Simulation summary

[PET-OMat-S (machine-learned potential)] WNb₂VO₈ in Pm, no. 6, +1.5% uniaxial strain along [100] (remark: doubtful: it relaxed to a cell whose proportions differ from the given one's by over 8%): average volume per atom = 12.1 Å^3/atom
[r²SCAN+rVV10] PbGe₃Se₄ in Pm, no. 6: average volume per atom = 24.9 Å^3/atom
[rev-vdW-DF2] Sn₂Si₄C₅Ge in P3m1, no. 156, -3% biaxial strain in the (0001) plane: average volume per atom = 13.2 Å^3/atom
[PET-OMat-S+D3(BJ) (machine-learned potential)] ordered Mg₀.₅Zn₀.₅O in P3m1, no. 156, -1% uniaxial strain along [0001]: average volume per atom = 12.0 Å^3/atom
[PET-OMat-S+D3(BJ) (machine-learned potential)] Sc3InN4 in Cmmm: average volume per atom = 11.6 Å^3/atom
[DFT-PBEsol] NaBiHf₂O₆ in P4/mmm, no. 123, at 10 GPa: average volume per atom = 12.9 Å^3/atom
[PET-MAD-S 1.6 (machine-learned potential)] 4H-silicon carbide, started as P63mc (form 1): average volume per atom = 10.4 Å^3/atom; vs experiment: SiC (R3m): volume 10.36 Å³/atom (diffraction)
[PET-OMat-S (machine-learned potential)] Pb2HfSnO6 in P4/mmm, at 5 GPa: average volume per atom = 13.8 Å^3/atom
[vdW-DF-C09] ZnO in P42/mnm: average volume per atom = 12.2 Å^3/atom; vs experiment: ZnO (P63mc): volume 11.90 Å³/atom (298 K, diffraction)
[rigid-ion Morse (force field)] Sn3SiO8 in P2/m, at 10 GPa: average volume per atom = 10.6 Å^3/atom
[PBE+U] CsNaCrF₆ in Imma, no. 74: average volume per atom = 17.3 Å^3/atom
[PET-OMat-S+D3(BJ) (machine-learned potential)] trirutile lithium hexafluorotitanate: average volume per atom = 10.7 Å^3/atom; vs experiment: volume 10.64 Å³/atom (diffraction)